With r2SCAN+D3, we obtain for orthorhombic CsPbI₂Br [Pnma, orthorhombic] a computed least direct gap of 2.16 eV.
Calculations on TlSe-type TlS (using the r2SCAN-rVV10 relaxed structure) with QSGW with the vertex yield a computed least direct gap of 2.02 eV. In experiments on TlS (α-NaFeO2 type, R-3m), the optical gap is 1.0 eV (normal conditions, approximate, optical absorption).
Calculations on monoclinic InSb₂Se₄Br [C2/m, monoclinic] (using the r2SCAN-rVV10 relaxed structure) with G0W0 from r2SCAN yield a computed least direct gap of 1.79 eV. Experiment gives it a band gap of 1.35 eV (UV-vis diffuse reflectance).
Calculations on CsCl-type TlI [Pm3̄m, cubic] with HSEsol yield a computed least direct gap of 2.41 eV. In the lab, TlI (Cmcm) shows a band gap of 2.79 eV.
Calculations on Ba2V2Te2O11 [P21/m] (on the r2SCAN structure) with DD-RSH-CAM with spin-orbit coupling yield a computed least direct gap of 6.14 eV.
Calculations on orthorhombic K₂AgVS₄ [Fddd, orthorhombic] (using the r2SCAN-rVV10 relaxed structure) with HISS yield a computed least direct gap of 2.77 eV.
With r2SCANh, we obtain for chalcopyrite ZnSiP₂ a computed least direct gap of 2.04 eV. When it is measured, the smallest direct gap is 2.98 eV (chalcopyrite, A transition, pseudodirect material).
With HSE06 with spin-orbit coupling, we obtain for monoclinic BaIn₂O₄ [P2₁/c, monoclinic] (using the r²SCAN-relaxed structure) a computed least direct gap of 2.71 eV. Experiment gives it a band gap of 2.8 eV (monoclinic, powder, diffuse reflectance).
Calculations on B20 OsSi with PBE0 yield a computed least direct gap of 1.88 eV. Measurements on OsSi (P213) find a band gap of 0.34 eV (cubic).
Calculations on orthorhombic Ba₃GeS₅ [Pnma, orthorhombic] with AM05 yield a computed least direct gap of 2.22 eV. Experimentally, it has a band gap of 3.0 eV (orthorhombic, single crystal).
With HSE06 with spin-orbit coupling, we obtain for monoclinic Li₂In₂GeS₆ [Cc, monoclinic] (using the r²SCAN-relaxed structure) a computed least direct gap of 3.12 eV. Measurements on Li2In2GeS6 (Cc) find a band gap of 3.45 eV.
Calculations on α-Cs₃Sb₂Cl₉ [P321, trigonal] (using the r2SCAN-rVV10 relaxed structure) with an optimally tuned hybrid with spin-orbit coupling yield a computed least direct gap of 3.81 eV. As measured, Cs3Sb2Cl9 (orthorhombic beta phase, Pnma) has an optical gap of 2.98 eV (UV-vis diffuse reflectance).
Calculations on orthorhombic KNb₃O₈ [Cmcm, orthorhombic] with BEEF-vdW yield a computed least direct gap of 2.84 eV.
Calculations on orthorhombic KV₂O₄(IO₃)₃ [Ima2, orthorhombic] (using the r²SCAN-relaxed structure) with r2SCANh yield a computed least direct gap of 2.57 eV.
Calculations on green phase BaDy₂CuO₅ with PBE0 (remark: 4f levels left out) yield a computed least direct gap of 4.55 eV.
Calculations on phenakite-type Li₂BeF₄ with PBE0 yield a computed least direct gap of 10.77 eV.
With r2SCAN-L, we obtain for 2H-WSe₂ a computed least direct gap of 1.48 eV. Measurements on it find a smallest direct gap of 1.69 eV (0 K, reflectance of the A exciton).
With HSE06+D3, we obtain for diamond cubic Si a computed least direct gap of 3.32 eV. Experimentally, Si (Fd-3m) has a smallest direct gap of 3.3 eV (diamond, 300 K).
Calculations on alpha-SnSe [Pnma, orthorhombic] with revPBE+D3 yield a computed least direct gap of 0.42 eV. In the lab, SnSe (Pnma) shows a smallest direct gap of 1.07 eV (orthorhombic (GeS-type, Pnma), single crystal, 20 K, photoreflectance).
Calculations on orthorhombic RbCuZrS₃ [Cmcm, orthorhombic] (using the r²SCAN-relaxed structure) with HSE yield a computed least direct gap of 1.50 eV. Experimentally, it has a band gap of 1.44 eV (diffuse reflectance).
With PBE0, we obtain for CaIrO3 [Cmcm] a computed least direct gap of 2.29 eV.
With rev-vdW-DF2, we obtain for tetragonal SrC2 [I4/mmm] a computed least direct gap of 2.40 eV.
Calculations on rock-salt CaTe [Fm-3m] with r2SCAN+rVV10, corrected for spin-orbit coupling yield a computed least direct gap of 2.78 eV.
Calculations on cubic OsSe₂ [Pa3̄, cubic] with HSE06+D3 yield a computed least direct gap of 0.89 eV.